DFT results

1. Ga2STe2 (space group No. 9): r2SCAN+D4 CBM effective mass 0.34 m₀
2. IrRhPt10 (space group I4/mmm), at 3 GPa: HSE06 calculated band gap 0.00 eV
3. Mg4PdTl (space group No. 97): PET-OMat-S (machine-learned potential) mean atomic volume 21.5 Å³ per atom
4. PbSi2 (space group No. 10): r2SCAN (remark: without LO-TO splitting) top zone-centre optical mode 446 cm^-1
5. Na3Ag2AuF6 (space group C2/m): PBEsol lowest Γ-point phonon frequency excluding acoustic modes (imaginary reported as negative) 29.64 cm^-1, ⟨ε∞⟩ 3.505, isotropically averaged refractive index n(λ → ∞) 1.872
6. Ba2Pd2Si3Ge3 (space group No. 5): BLYP electronic density of states near the Fermi level (within about 0.4 eV) 0.398 states/eV per atom, enthalpy of mixing ΔH_mix from the I4mm end members BaPdSi3 and BaPdGe3 8.770 meV atom⁻¹
7. Zn7S4TeSe2 (space group Cm): r2SCAN lowest Γ-point phonon frequency excluding acoustic modes (imaginary reported as negative) 42.47 cm^-1
8. CrAu2Pd (space group No. 123): vdW-DF-cx mean atomic volume 15.7 Å³ per atom
9. NbNi2 (space group No. 227): HSE06 formation energy per atom 0.00 eV/atom
10. Zn3WN4 (space group No. 121): PBEsol formation energy per atom -0.33 eV/atom
11. CsLiTeBr6 (space group No. 149): GW (G₀W₀@HSE06) calculated band gap 4.59 eV
12. Sr2Ca2Ru4SiGe3 (space group No. 107), +2.4% equibiaxial strain in (001): r2SCAN calculated band gap 0.00 eV
13. Cs2LiAlCl6 (space group Fm-3m): PBEsol lowest Γ-point phonon frequency excluding acoustic modes (imaginary reported as negative) 59.60 cm^-1, ⟨ε∞⟩ 3.135, isotropically averaged refractive index n(λ → ∞) 1.771, birefringence n∥ − n⊥ relative to the optic axis 0.000
14. CoPtCu10 (space group No. 12), at p = 6 GPa: EAM (force field) (remark: without LO-TO splitting) top zone-centre optical mode 313 cm^-1
15. WCu (space group No. 123), in the WIr lattice: r2SCAN room-temperature resistivity 20.0 μΩ-cm
16. KZn4Sb3 (space group P4/mmm): r2SCAN mean atomic volume 26.4 Å³ per atom
17. PbS (lead(II) sulfide) (space group No. 160): r2SCAN mean atomic volume 31.9 Å³ per atom; vs observed: PbS (Fm-3m): volume 25.98 Å³/atom (200 K, diffraction)
18. V4NiPd (space group P2/m): vdW-DF2 electronic density of states near the Fermi level (within about 0.4 eV) 1.181 states/eV per atom
19. LiC2HO2 (space group No. 2), +1.5% uniaxial deformation along [100]: LMBJ calculated band gap 4.37 eV
20. MgO (magnesia) (space group No. 225), +0.75% uniaxial deformation along [111]: optPBE-vdW mean atomic volume 9.6 Å³ per atom; vs observed: unstrained MgO (Fm-3m): volume 9.34 Å³/atom (diffraction)
21. Ge3Si7 (space group Imm2), -0.5% uniaxial strain along [010]: SevenNet-l3i5 (machine-learned potential) (remark: without LO-TO splitting) top zone-centre optical mode 442 cm^-1; vs observed: Ge3Si7 (alloy, Fd-3m): highest zone-centre phonon 499 cm⁻¹ (film, Raman)
22. Cd3HgZnSTe4 (space group No. 8): r2SCAN mh* (harmonic average over directions) 0.173 m₀, maximum zone-centre phonon frequency ω_max of the modelled cell 285.9 cm^-1, enthalpy of mixing ΔH_mix from the Cm end members Cd4ZnSTe4 and Hg4ZnSTe4 13.62 meV atom⁻¹
23. GeSi4 (space group No. 119): GFN1-xTB (tight binding) (remark: without LO-TO splitting) top zone-centre optical mode 439 cm^-1
24. MgSc3Ru2 (space group No. 123): PBEsol+DMFT largest screened d-shell local moment in the paramagnetic phase 0.000 μB, instantaneous d-shell moment (maximum over sites) 1.427 μB, ratio of the quasiparticle effective mass to the band mass 1.029